First-principles data

DD-r2SCANH gives ZrMo2O8 (C2/m) (+1.12% shear strain between [100] and [010]) a computed band gap of 5.36 eV.

HSE12 predicts that orthorhombic HfTiZr2N (Pmmm, orthorhombic) has a computed band gap of 0.00 eV.

hybrid DFT (HSE06) gives hexagonal ZnTe (P63mc, hexagonal) a computed band gap of 2.27 eV. Experiment gives ZnTe (P63mc) a band gap of 2.3 eV (nanostructure, micro-photoluminescence of single nanowires at room temperature).

MS1 gives hexagonal MgZrSe2 (P63/mmc, hexagonal) a computed band gap of 0.49 eV.